Formula  Space group  System  Functional  Remark  Atomic volume [Å³ per atom]  observed
Pt$_{3}$Hf$_{5}$  #115  -  GGA-PBEsol  -  18.2  -
AuAg$_{5}$O$_{4}$  #12  -  SevenNet-l3i5 (machine-learned potential)  doubtful: it relaxed to a cell whose proportions differ from the given one's by over 8%  18.1  -
In$_{5}$PAs$_{2}$Sb$_{2}$  #12  -  GGA-PBEsol  -  24.0  -
ScSrTe$_{3}$  #12  -  GGA-PBEsol  -  35.1  -
Sc$_{5}$N$_{4}$  #166  -  r2SCAN+D3(BJ)-ATM  -  12.8  -
ZnTe (zinc telluride)  #156  -  Stillinger-Weber (force field)  -  28.4  ZnTe (F-43m): volume 28.22 Å³/atom (diffraction)
NaAlO2  I-42d  -  r²SCAN  -  12.1  -
rock-salt barium oxide  -  -0.5% biaxial strain parallel to (001)  GGA-PBEsol  -  20.8  -